Simulation summary

SrZn₂P₂ (strontium zinc phosphide) (P-3m1), +1.5% [11-20]/[0001] shear strain; DFT (LDA); calculated Eg (direct) 0.983 eV; vs observed: unstrained SrZn2P2 (P-3m1): smallest direct gap 1.89 eV (powder, diffuse reflectance)
CdF₂ (cadmium fluoride), sheet; DFT-HSE06; calculated Eg (direct) 5.909 eV
Cs2MgS2O6 (R-3m); HSE06@PBE; calculated Eg (direct) 6.320 eV
GeS, sheet; DFT-HSE06; calculated Eg (direct) 1.915 eV
Cu₂GaAlO₄ (copper gallium aluminum oxide) (C2/m); PBE+U; calculated Eg (direct) 1.658 eV
monoclinic HfO₂ (P2₁/c); SCAN; calculated Eg (direct) 4.593 eV; vs observed: smallest direct gap 5.61 eV (monoclinic, powder, 300 K, diffuse reflectance)
SnSiO₄ (Cmmm); HSE06@PBE; calculated Eg (direct) 3.661 eV
ZrHfS₂Se₂ (Pm); HSE06@PBE; calculated Eg (direct) 1.458 eV
TaO2Cl (P4/mmm); HSE06@PBE; calculated Eg (direct) 3.909 eV
CdSiNSb (P3m1), 1 GPa; PBE0; calculated Eg (direct) 0.863 eV
gamma-Si3N4 (Fd-3m); vdW-DF-cx; calculated Eg (direct) 3.264 eV; vs observed: band gap 5.05 eV (γ, spinel)
SiCO₄ (P2₁), under biaxial strain of -1.2% in the (001) plane; HSE06@PBE; calculated Eg (direct) 8.517 eV
WMoSe2Te2 (P3m1), at 1 GPa; optB88-vdW; calculated Eg (direct) 1.220 eV
As2Te3 (C2/m); PBE+D4; calculated Eg (direct) 0.470 eV; vs observed: band gap 1.0 eV (monoclinic, 0 K)
CuGaW2O8 (P2); HSE03; calculated Eg (direct) 1.279 eV
B₄N₃P (P-6m2); PBE+D3(BJ); calculated Eg (direct) 0.268 eV
ZnCl₂ (zinc chloride) (R-3m); DFT-PBE; calculated Eg (direct) 4.306 eV
Ga₂AlInO₆ (gallium aluminum indium oxide) (R3); DFT-PBE; calculated Eg (direct) 2.520 eV
LiF (lithium fluoride), 20 GPa; HSE06@PBE; calculated Eg (direct) 13.54 eV; vs observed: LiF (Fm-3m) at ambient pressure: optical gap 12.6 eV (lowest exciton)
GaAlO3 (Cc); WC; calculated Eg (direct) 3.025 eV; vs observed: GaAlO3 (alloy, R-3c): band gap 6.45 eV (film, XPS energy-loss onset)
Sn4S3Se5 (Cm), -4.5% biaxial strain in the (010) plane, other dimensions held; HSE06@PBE; calculated Eg (direct) 0.924 eV
Ge₂SiN₄ (Cc); mBJ; calculated Eg (direct) 3.589 eV
zinc-blende BSb; PBE+D3(BJ); calculated Eg (direct) 2.661 eV
Zn₂SSe (P6₃mc), under biaxial strain of +1% in the (0001) plane; DFT-PBE; calculated Eg (direct) 1.338 eV
CaTiO3 (Pm-3m); HSEsol; calculated Eg (direct) 3.778 eV; vs observed: CaTiO3 (orthorhombic perovskite, Pnma): smallest direct gap 3.5 eV (Gamma-Gamma, approximate)
Cs3PtF5 (P4/mbm); HSE06@PBE; calculated Eg (direct) 4.926 eV
epsilon-FeSi (P2₁3), 4 GPa; DFT-PBEsol (remark: doubtful: the gap is so narrow that the bands may be crossed or inverted); calculated Eg (direct) 0.150 eV; vs observed: FeSi (cubic FeSi (B20), P213) at ambient pressure: smallest direct gap 0.07 eV (single crystal, 7 K, spectroscopic ellipsometry)
TiSi2O6 (C2); DFT-PBE (remark: doubtful); calculated Eg (direct) 4.219 eV
ScSb₃STe₅ (R3m); DFT (LDA); calculated Eg (direct) 0.375 eV
Ga4InN5 (R-3m), +0.5% biaxial strain in the (0001) plane; HSEsol; calculated Eg (direct) 2.081 eV; vs observed: Ga4InN5 (alloy, P63mc): band gap 2.66 eV (film, 45 nm, band-edge photoluminescence peak)
rutile TiO₂, uniaxially strained by +2% along [001]; GW (G₀W₀@LDA); calculated Eg (direct) 3.211 eV; vs observed: unstrained TiO2 (rutile, P42/mnm): smallest direct gap 3.2 eV
GeSi₃O₈ (P3); HSE06@PBE; calculated Eg (direct) 6.687 eV